Simulation summary

According to DFT-r2SCAN, TiWAlC (P-3m1) has a resistivity from phonons at 300 K (in the basal plane) of 14.27 μΩ cm, a resistivity from phonons at 300 K (along c) of 209.7 μΩ cm, an electron-phonon coupling constant λ of 0.330 and an electrons' mean free path at 300 K of 9.361 nm. According to DFT-r2SCAN, Hf2VNbN4 (P3m1) (on the lattice of Hf2TaNbN4) has a resistivity from phonons at 300 K (in the basal plane) of 96.46 μΩ cm, a resistivity from phonons at 300 K (along c) of 112.3 μΩ cm, an electron-phonon coupling constant λ of 0.551 and an electrons' mean free path at 300 K of 2.550 nm. At the DFT-r2SCAN level, ZrTiSi (P4/nmm) shows a resistivity from phonons at 300 K (in the basal plane) of 30.78 μΩ cm, a resistivity from phonons at 300 K (along c) of 87.04 μΩ cm, an electron-phonon coupling constant λ of 0.453 and an electrons' mean free path at 300 K of 3.363 nm. According to DFT-r2SCAN, Ti<sub>4</sub>RuCu (P4/mmm) has a resistivity from phonons at 300 K (in the basal plane) of 17.91 μΩ cm, a resistivity from phonons at 300 K (along c) of 51.11 μΩ cm, an electron-phonon coupling constant λ of 0.303 and an electrons' mean free path at 300 K of 6.354 nm. According to DFT-PBEsol, Pd2CuSn (P4/mmm) has a resistivity from phonons at 300 K (in the basal plane) of 12.55 μΩ cm, a resistivity from phonons at 300 K (along c) of 6.961 μΩ cm, an electron-phonon coupling constant λ of 0.314 and an electrons' mean free path at 300 K of 11.45 nm. According to DFT-PBEsol, ScNb<sub>2</sub>Zn<sub>6</sub> (P6/mmm) (remark: doubtful: differences from other cells or methods may come from unequal k-meshes, smearings or other settings) has a resistivity from phonons at 300 K (in the basal plane) of 74.81 μΩ cm, a resistivity from phonons at 300 K (along c) of 48.87 μΩ cm, an electron-phonon coupling constant λ of 0.678 and an electrons' mean free path at 300 K of 2.834 nm. According to DFT-PBEsol, Sr<sub>5</sub>Ga (P4/mmm) (using the Ca<sub>5</sub>Ga cell parameters) has a resistivity from phonons at 300 K (in the basal plane) of 60.18 μΩ cm, an electron-phonon coupling constant λ of 0.324 and an electrons' mean free path at 300 K of 4.177 nm. According to DFT-PBEsol, TiAl<sub>4</sub> (I4/m) has a resistivity from phonons at 300 K (in the basal plane) of 27.21 μΩ cm, a resistivity from phonons at 300 K (along c) of 54.81 μΩ cm, an electron-phonon coupling constant λ of 0.616 and an electrons' mean free path at 300 K of 4.538 nm. At the DFT-r2SCAN level, SrYZn2Ga2 (P-3m1) shows a resistivity from phonons at 300 K (in the basal plane) of 26.41 μΩ cm, a resistivity from phonons at 300 K (along c) of 56.88 μΩ cm, an electron-phonon coupling constant λ of 0.403 and an electrons' mean free path at 300 K of 7.755 nm. According to DFT-r2SCAN, BaLa (P-3m1) (using the BaSr cell parameters) (remark: doubtful) has a resistivity from phonons at 300 K (in the basal plane) of 310.8 μΩ cm, a resistivity from phonons at 300 K (along c) of 166.2 μΩ cm, an electron-phonon coupling constant λ of 1.208 and an electrons' mean free path at 300 K of 1.852 nm. At the DFT-r2SCAN level, BaCaZn (I4mm) shows a resistivity from phonons at 300 K (in the basal plane) of 55.20 μΩ cm, a resistivity from phonons at 300 K (along c) of 46.63 μΩ cm, an electron-phonon coupling constant λ of 0.548 and an electrons' mean free path at 300 K of 4.326 nm. According to DFT-PBEsol, Al<sub>3</sub>N<sub>2</sub>As (I-4m2) (using the Ga<sub>3</sub>N<sub>2</sub>As cell parameters) (remark: doubtful) has a resistivity from phonons at 300 K (in the basal plane) of 66.12 μΩ cm, a resistivity from phonons at 300 K (along c) of 189.5 μΩ cm, an electron-phonon coupling constant λ of 0.379 and an electrons' mean free path at 300 K of 7.791 nm. According to DFT-PBEsol, V<sub>3</sub>Si (trivanadium silicide) (P4/mmm) has a resistivity from phonons at 300 K (in the basal plane) of 44.34 μΩ cm, a resistivity from phonons at 300 K (along c) of 33.93 μΩ cm, an electron-phonon coupling constant λ of 0.533 and an electrons' mean free path at 300 K of 2.800 nm. Experimentally, V3Si (A15, Pm-3n) has an electron–phonon coupling constant of 0.86. Experimentally, V3Si (Pm-3n) has a resistivity of 70 μΩ cm (295 K, approximate value). Experimentally, V3Si (cubic, Pm-3n) has a resistivity of 97 μΩ cm. At the DFT-r2SCAN level, L11 PtPd shows a resistivity from phonons at 300 K (in the basal plane) of 9.437 μΩ cm, a resistivity from phonons at 300 K (along c) of 10.32 μΩ cm, an electron-phonon coupling constant λ of 0.452 and an electrons' mean free path at 300 K of 6.580 nm. According to DFT-r2SCAN, ReIr<sub>3</sub> (P6<sub>3</sub>/mmc) has a resistivity from phonons at 300 K (in the basal plane) of 21.59 μΩ cm, a resistivity from phonons at 300 K (along c) of 22.48 μΩ cm, an electron-phonon coupling constant λ of 0.680 and an electrons' mean free path at 300 K of 3.771 nm. At the DFT-PBEsol level, CaIrGaSi (R3m) (using the CaIrGaAl cell parameters) shows a resistivity from phonons at 300 K (in the basal plane) of 20.99 μΩ cm, a resistivity from phonons at 300 K (along c) of 49.32 μΩ cm, an electron-phonon coupling constant λ of 0.582 and an electrons' mean free path at 300 K of 5.598 nm. According to DFT-r2SCAN, BaYTe2 (R-3m, rhombohedral) has a resistivity from phonons at 300 K (in the basal plane) of 28.07 μΩ cm, a resistivity from phonons at 300 K (along c) of 32.75 μΩ cm, an electron-phonon coupling constant λ of 0.295 and an electrons' mean free path at 300 K of 7.951 nm. According to DFT-PBEsol, TaAu (P4/mmm) has a resistivity from phonons at 300 K (in the basal plane) of 10.74 μΩ cm, a resistivity from phonons at 300 K (along c) of 19.59 μΩ cm, an electron-phonon coupling constant λ of 0.476 and an electrons' mean free path at 300 K of 7.030 nm. According to DFT-r2SCAN, TaAlSi (P3<sub>2</sub>12) has a resistivity from phonons at 300 K (in the basal plane) of 27.61 μΩ cm, a resistivity from phonons at 300 K (along c) of 37.97 μΩ cm, an electron-phonon coupling constant λ of 0.455 and an electrons' mean free path at 300 K of 7.605 nm. At the DFT-PBEsol level, CuO (P42/mmc) shows a resistivity from phonons at 300 K (in the basal plane) of 42.84 μΩ cm, a resistivity from phonons at 300 K (along c) of 22.32 μΩ cm, an electron-phonon coupling constant λ of 0.422 and an electrons' mean free path at 300 K of 3.794 nm. At the DFT-r2SCAN level, Ta<sub>2</sub>NbMo<sub>3</sub>C<sub>3</sub> (P3m1) shows a resistivity from phonons at 300 K (in the basal plane) of 15.33 μΩ cm, a resistivity from phonons at 300 K (along c) of 13.66 μΩ cm, an electron-phonon coupling constant λ of 0.370 and an electrons' mean free path at 300 K of 8.385 nm. At the DFT-r2SCAN level, Mg4RhCu (P4/mmm) shows a resistivity from phonons at 300 K (in the basal plane) of 5.405 μΩ cm, a resistivity from phonons at 300 K (along c) of 6.163 μΩ cm, an electron-phonon coupling constant λ of 0.181 and an electrons' mean free path at 300 K of 24.36 nm. According to DFT-r2SCAN, HfGaAs (P4/nmm) has a resistivity from phonons at 300 K (in the basal plane) of 33.87 μΩ cm, a resistivity from phonons at 300 K (along c) of 47.73 μΩ cm, an electron-phonon coupling constant λ of 1.187 and an electrons' mean free path at 300 K of 3.182 nm. At the DFT-PBEsol level, BaCaCuGa (R3m) shows a resistivity from phonons at 300 K (in the basal plane) of 53.85 μΩ cm, a resistivity from phonons at 300 K (along c) of 65.23 μΩ cm, an electron-phonon coupling constant λ of 0.430 and an electrons' mean free path at 300 K of 5.560 nm. According to DFT-r2SCAN, face-centered cubic palladium (-0.8% [111] uniaxial strain) has a resistivity from phonons at 300 K (in the basal plane) of 9.459 μΩ cm, a resistivity from phonons at 300 K (along c) of 9.181 μΩ cm, an electron-phonon coupling constant λ of 0.382 and an electrons' mean free path at 300 K of 7.842 nm. In the lab, unstrained Pd (Fm-3m) shows a resistivity of 10.8 μΩ cm (293 K). At the DFT-r2SCAN level, SrCuGe<sub>2</sub> (R-3m) shows a resistivity from phonons at 300 K (in the basal plane) of 21.99 μΩ cm, a resistivity from phonons at 300 K (along c) of 33.81 μΩ cm, an electron-phonon coupling constant λ of 0.446 and an electrons' mean free path at 300 K of 8.070 nm. According to DFT-PBEsol, La<sub>2</sub>GaSi<sub>2</sub> (P4/mbm) (using the Y<sub>2</sub>GaSi<sub>2</sub> cell parameters) has a resistivity from phonons at 300 K (in the basal plane) of 66.53 μΩ cm, a resistivity from phonons at 300 K (along c) of 33.59 μΩ cm, an electron-phonon coupling constant λ of 0.530 and an electrons' mean free path at 300 K of 4.997 nm. At the DFT-PBEsol level, Ta2GaC MAX phase (P63/mmc) shows a resistivity from phonons at 300 K (in the basal plane) of 13.81 μΩ cm, a resistivity from phonons at 300 K (along c) of 42.66 μΩ cm, an electron-phonon coupling constant λ of 0.387 and an electrons' mean free path at 300 K of 7.714 nm. At the DFT-r2SCAN level, BaIrGe<sub>3</sub> (I4mm) shows a resistivity from phonons at 300 K (in the basal plane) of 32.27 μΩ cm, a resistivity from phonons at 300 K (along c) of 22.75 μΩ cm, an electron-phonon coupling constant λ of 0.380 and an electrons' mean free path at 300 K of 8.464 nm. At the DFT-PBEsol level, Ba3Ca (P4/mmm) (on the lattice of Ba3Sr) (remark: doubtful) shows a resistivity from phonons at 300 K (in the basal plane) of 86.58 μΩ cm, a resistivity from phonons at 300 K (along c) of 101.5 μΩ cm, an electron-phonon coupling constant λ of 0.410 and an electrons' mean free path at 300 K of 4.398 nm. According to DFT-r2SCAN, Zr2TiC3 (I4/mmm) has a resistivity from phonons at 300 K (in the basal plane) of 30.31 μΩ cm, a resistivity from phonons at 300 K (along c) of 25.69 μΩ cm, an electron-phonon coupling constant λ of 0.247 and an electrons' mean free path at 300 K of 13.72 nm. At the DFT-r2SCAN level, LaNiCuZn (R3m) (using the YNiCuZn cell parameters) shows a resistivity from phonons at 300 K (in the basal plane) of 21.33 μΩ cm, a resistivity from phonons at 300 K (along c) of 55.81 μΩ cm, an electron-phonon coupling constant λ of 0.569 and an electrons' mean free path at 300 K of 4.969 nm.